DFT results

| Crystal | Symmetry | System | measured | Method | Remark | Result |
|---|---|---|---|---|---|---|
| RbIrSe₂ | R3m | - | - | LDA | - | theoretical direct band gap 0.926 eV |
| delafossite CuGaO₂ | - | -0.5% biaxial strain in the (10-10) plane | unstrained CuGaO2 (rhombohedral delafossite, R-3m): highest zone-centre phonon = 729 cm⁻¹ (Raman spectroscopy) | HSE | without LO-TO splitting | top zone-centre optical mode 740 cm-1 |
| Sn₃GeS₂Se₆ | P3m1 | -0.8% biaxial strain in the (0001) plane | - | HSE06+D3(BJ) | - | average volume per atom 22.8 A^3/atom |
| Zn₅SnSi | P4/mmm | on the lattice of Pd5SnSi | - | vdW-DF | - | theoretical band-gap energy 0.00 eV |
| gamma-InSe | R3m | -1% uniaxial strain along [1-100] | unstrained InSe (R3m): band gap = 1.22 eV (modulated reflectance at room temperature) | DD-RSH-CAM | - | theoretical band-gap energy 1.56 eV |
| MgSeO₄ | Pmn2₁ | - | - | r²SCAN | - | hole effective mass mh* harmonically averaged over directions 2.399 m_0; E − E(Cmcm) 37.64 meV/atom |
| Mg₂HgZn₃O₆ | P3m1 | - | - | HSEsol | - | conduction-band effective mass 0.34 m_0 |
| L12 Fe₃Ge | - | -1% uniaxial strain along [111] | unstrained Fe3Ge (P63/mmc): volume = 12.21 Å³/atom (diffraction) | SevenNet-0 (machine-learned potential) | - | average volume per atom 12.1 A^3/atom |
| HfZr₃Nb₄N₄ | I4mm | - | - | r²SCAN | - | average volume per atom 14.4 A^3/atom |
| TiNbSiC | P-3m1 | - | - | GGA-PBEsol | - | formation energy -0.76 eV per atom |
| W3MoO8 | Pmm2 | - | - | HSE06+D3(BJ) | - | conduction-band effective mass 0.54 m_0 |
| MnGa4 | Im-3m | +1% biaxial strain in the (001) plane | - | GGA-PBEsol | - | net magnetic moment μ 0.00 μ_B/atom |